DFT results

With HSE06@PBE, we obtain for magnesium germanium nitride (space group R-3m) (ε_[11-20] = +1%, uniaxial) a calculated direct band gap of 4.060 eV. As measured, MgGeN2 (Pna21) has a band gap of 4.28 eV (film, optical transmittance). Calculations on potassium chloropalladite (space group P4/mmm) with HSEsol yield a calculated direct band gap of 3.098 eV. In the lab, it shows an optical gap of 1.83 eV (single crystal, 8 K, optical absorption).